{"compound": "KInSe2", "space_group": "I4/mcm, tetragonal", "method": "PET-OMAD-S (machine-learned potential)", "elastic stiffness coefficient c44 [GPa]": 8.98, "ν (Hill average)": 0.259, "longitudinal acoustic velocity (polycrystalline average) [km s⁻¹]": 2.862, "polycrystalline shear wave velocity [km s⁻¹]": 1.632, "Debye temperature from elastic constants [K]": 178.6}
{"compound": "TiCuAl2", "space_group": "P-6m2, hexagonal", "method": "EAM (force field)", "elastic stiffness coefficient c44 [GPa]": 21.27, "ν (Hill average)": 0.351, "longitudinal acoustic velocity (polycrystalline average) [km s⁻¹]": 5.357, "polycrystalline shear wave velocity [km s⁻¹]": 2.566, "Debye temperature from elastic constants [K]": 341.0}
{"compound": "delafossite copper(I) aluminate", "space_group": "R-3m, rhombohedral", "method": "DFT (PBEsol)", "elastic stiffness coefficient c44 [GPa]": 38.40, "ν (Hill average)": 0.303, "longitudinal acoustic velocity (polycrystalline average) [km s⁻¹]": 7.554, "polycrystalline shear wave velocity [km s⁻¹]": 4.014, "Debye temperature from elastic constants [K]": 621.4}
{"compound": "NaIn2", "space_group": "P63/mmc, hexagonal", "method": "PET-MAD-S 1.6 (machine-learned potential)", "elastic stiffness coefficient c44 [GPa]": 15.21, "ν (Hill average)": 0.247, "longitudinal acoustic velocity (polycrystalline average) [km s⁻¹]": 3.306, "polycrystalline shear wave velocity [km s⁻¹]": 1.916, "Debye temperature from elastic constants [K]": 213.3}
{"compound": "tetragonal strontium molybdate", "method": "PET-OMAD-S (machine-learned potential)", "elastic stiffness coefficient c44 [GPa]": 33.03, "ν (Hill average)": 0.298, "longitudinal acoustic velocity (polycrystalline average) [km s⁻¹]": 4.854, "polycrystalline shear wave velocity [km s⁻¹]": 2.606, "Debye temperature from elastic constants [K]": 356.4, "measured": "C44 35 GPa (tetragonal), Poisson's ratio 0.301 (Hill average from single-crystal elastic constants, ultrasonic pulse), longitudinal speed of sound 5.106 km/s (298 K, Hill average from single-crystal elastic constants, ultrasonic pulse), transverse speed of sound 2.712 km/s (Hill average from single-crystal elastic constants, ultrasonic pulse), Debye temperature 373 K (calorimetric, relaxation calorimetry)"}
{"compound": "TiTaRu2", "space_group": "P4/mmm, tetragonal", "method": "PET-OMat-S (machine-learned potential)", "elastic stiffness coefficient c44 [GPa]": 82.10, "ν (Hill average)": 0.352, "longitudinal acoustic velocity (polycrystalline average) [km s⁻¹]": 5.255, "polycrystalline shear wave velocity [km s⁻¹]": 2.508, "Debye temperature from elastic constants [K]": 338.5}
{"compound": "hexagonal molybdenum phosphide", "system": "under an applied pressure of 6 GPa", "method": "PET-OMAD-S (machine-learned potential)", "elastic stiffness coefficient c44 [GPa]": 181.1, "ν (Hill average)": 0.286, "longitudinal acoustic velocity (polycrystalline average) [km s⁻¹]": 7.309, "polycrystalline shear wave velocity [km s⁻¹]": 4.002, "Debye temperature from elastic constants [K]": 555.2, "measured": "MoP (hexagonal WC-type, P-6m2) at ambient pressure: Debye temperature 573 K (single crystal, calorimetric, specific heat)"}
{"compound": "Nb3CN2", "space_group": "I4/mmm, tetragonal", "method": "PET-OMat-S (machine-learned potential)", "elastic stiffness coefficient c44 [GPa]": 100.1, "ν (Hill average)": 0.282, "longitudinal acoustic velocity (polycrystalline average) [km s⁻¹]": 7.673, "polycrystalline shear wave velocity [km s⁻¹]": 4.230, "Debye temperature from elastic constants [K]": 626.1}
{"compound": "copper", "space_group": "Fm-3m, cubic", "system": "under an applied pressure of 3 GPa", "method": "DFT (PBEsol)", "elastic stiffness coefficient c44 [GPa]": 98.44, "ν (Hill average)": 0.344, "longitudinal acoustic velocity (polycrystalline average) [km s⁻¹]": 5.273, "polycrystalline shear wave velocity [km s⁻¹]": 2.571, "Debye temperature from elastic constants [K]": 384.8, "measured": "Cu (3-layer polytype, Fm-3m) at ambient pressure: Debye temperature 315 K (calorimetric, fitted where Cm = half of 3R); Cu (Fm-3m) at ambient pressure: Poisson's ratio 0.35 (298 K), longitudinal speed of sound 4660 m/s, or 4.66 km/s (sheet, grade M-1, acoustic wave velocities), transverse speed of sound 2.27 km/s (298 K); Cu (fcc, Fm-3m) at ambient pressure: C44 75.5 GPa (single crystal, 298 K)"}
{"compound": "KZnSb", "space_group": "P63/mmc, hexagonal", "method": "PET-OMAD-S (machine-learned potential)", "elastic stiffness coefficient c44 [GPa]": 11.65, "ν (Hill average)": 0.211, "longitudinal acoustic velocity (polycrystalline average) [km s⁻¹]": 3.611, "polycrystalline shear wave velocity [km s⁻¹]": 2.187, "Debye temperature from elastic constants [K]": 230.4}
{"compound": "aluminum", "space_group": "Fm-3m, cubic", "method": "DFT (PBEsol)", "elastic stiffness coefficient c44 [GPa]": 38.77, "ν (Hill average)": 0.317, "longitudinal acoustic velocity (polycrystalline average) [km s⁻¹]": 6.830, "polycrystalline shear wave velocity [km s⁻¹]": 3.537, "Debye temperature from elastic constants [K]": 466.0, "measured": "C44 28 GPa (single crystal, 300 K), Poisson's ratio 0.33 (cast), longitudinal speed of sound 6.42 km/s (polycrystal, 295 K), transverse speed of sound 3.13 km/s (fcc, resonant ultrasound spectroscopy), Debye temperature 398 K (fcc)"}
{"compound": "2H-silver gallium oxide", "method": "PET-OMAD-S (machine-learned potential)", "elastic stiffness coefficient c44 [GPa]": 13.88, "ν (Hill average)": 0.360}